Simulation summary

InSc3N4 (Cmmm, No. 65), -2% [001] uniaxial strain
functional: HSEsol
calculated smallest direct gap: 1.733 eV

spinel Cr2CdS4, FM
functional: DFT-LDA
calculated energy band gap: 0.0 eV
observed: Cr2CdS4 (spinel, Fd-3m): optical gap 1.57 eV (absorption edge)

NaInO2 (R-3m)
functional: GLLB-SC
calculated smallest direct gap: 4.313 eV
observed: band gap 3.85 eV (powder, diffuse reflectance)

Mg2STe (P4/mmm), at 2 GPa
functional: GLLB-SC
remark: doubtful
harmonic average of the effective mass of holes over crystal directions: 0.420 m₀

GaCuLi6 (P-6m2, No. 187)
functional: optB88-vdW
DOS near EF (about ±0.2 eV): 0.384 states/eV per atom

SnMg2SiN4 (I-4, No. 82), under biaxial strain of -3% in the (001) plane, other dimensions fixed
functional: GGA-PBEsol
mean nearest-neighbor separation: 1.851 Å
minimum distance from N to its nearest neighbors: 1.741 Å
distance from nitrogen to the furthest atom in its first coordination sphere: 1.741 Å

PtIrMn6 (P-6m2, No. 187), +1.5% biaxial strain parallel to (0001)
functional: r²SCAN
remark: doubtful: it includes the strain energy of another functional's geometry
strain energy: 18.03 meV atom⁻¹

Zn3BeTe4 (Cm, No. 8), Cm-ordered, unlike-pair fraction 46%
functional: HSE06@PBE
calculated energy band gap: 2.5 eV

Ge3Si3N8 (R3)
functional: PET-OMAD-S (machine-learned potential)
volume per atom: 10 Å^3/atom

NaPAsI (P4mm)
functional: GGA-PBEsol
remark: without LO-TO splitting
top zone-centre optical mode: 508 cm^-1

AlB2-type YB2, -1% [11-20] uniaxial strain
functional: GGA-PBEsol
c-axis lattice parameter: 3.830 Å
mass per unit volume: 5.211 g cm⁻³
mean nearest-neighbor separation: 2.143 Å
minimum distance from Y to its nearest neighbors: 2.682 Å
distance from yttrium to the furthest atom in its first coordination sphere: 2.690 Å
average transverse strain: 0.149 %
observed: unstrained YB2 (AlB2 type, P6/mmm): c = 3.838 Å, density 5.07 g/cm³ (X-ray density)

Ga3InAs2Sb2 (Amm2, No. 38), +3% biaxial strain parallel to (010)
functional: r²SCAN
strain energy: 16.78 meV atom⁻¹
average in-plane stress (tensile positive): 3.196 GPa

Ga3InSe4 (P3m1, No. 156)
functional: PBE+D3(BJ)
volume per atom: 26 Å^3/atom

NbAs (Fm-3m, No. 225)
functional: GGA-PBEsol
incompressibility: 160 GPa
observed: NbAs (tetragonal, I41md): bulk modulus 180 GPa (high-pressure XRD)

hexagonal GaInO3
functional: r²SCAN
calculated energy band gap: 2.2 eV
observed: GaInO3 (β-Ga2O3 type, C2/m): band gap 3.3 eV (approximate)

cubic WO3
functional: LAK
volume per atom: 14 Å^3/atom
observed: WO3 (P21/c): volume 13.24 Å³/atom (diffraction)

Zr2PbSrO6 (Pmm2, No. 25)
functional: HSE
calculated energy band gap: 4.7 eV

2H-WS2, -1.5% [11-20] uniaxial strain
functional: GFN1-xTB (tight binding)
remark: doubtful: it relaxed to a cell whose proportions differ from the given one's by over 8%; without LO-TO splitting
top zone-centre optical mode: 453 cm^-1
observed: WS2 (P63/mmc): highest zone-centre phonon 438 cm⁻¹ (at 300 K, by infrared reflectance, on a pressed pellet)

MoPt5 (Cm), +3% biaxial strain in the (001) plane, other dimensions held
functional: AM05
DOS near EF (about ±0.2 eV): 1.015 states/eV per atom

In2Al3P3Sb2 (Cm, No. 8)
functional: PET-OMAD-S (machine-learned potential)
elastic-constant Debye temperature TD: 301.8 K

NiAu2Fe (P4/mmm, No. 123)
functional: SevenNet-l3i5 (machine-learned potential)
remark: doubtful: it relaxed to a cell whose proportions differ from the given one's by over 8%
formation enthalpy: 0.2 eV/atom

Ge2BiSbTe5 (P1, No. 1), P1-ordered, unlike-pair fraction 67%
functional: SevenNet-l3i5 (machine-learned potential)
volume per atom: 33 Å^3/atom

Ca2TiSnO6 (P4/mmm), at 9 GPa
functional: GLLB-SC
calculated energy band gap: 4.2 eV

Ba2NbSnO6 (P4/mmm)
functional: revTPSS
remark: doubtful: it includes the strain energy of another functional's geometry
formation enthalpy: -2.5 eV/atom

GeInSbSe4 (I-4m2, No. 119)
functional: GGA-PBEsol
volume per atom: 25 Å^3/atom

AlBN2 (P3m1, No. 156), +1% biaxial strain parallel to (0001)
functional: GLLB-SC
calculated energy band gap: 6.9 eV

Nb4AsP3 (C2, No. 5), +1.6% biaxial strain parallel to (001)
functional: r²SCAN
calculated energy band gap: 0.0 eV

Sn3S4Se2 (P-3m1, No. 164)
functional: PBE+D3(BJ)
harmonic average of the effective mass of holes over crystal directions: 0.585 m₀

TiSiO4 (F-43m)
functional: GGA-PBE
calculated smallest direct gap: 4.132 eV

ZnGe3O7 (C2, No. 5)
functional: MACE-MPA-0+D3(BJ) (machine-learned potential)
formation enthalpy: -1.8 eV/atom

TiAl2BaO6 (P4/mmm, No. 123), at a pressure of 1.5 GPa
functional: GGA-PBE
calculated energy band gap: 0.4 eV

RbLiSe (F-43m)
functional: r²SCAN
static relative permittivity: 14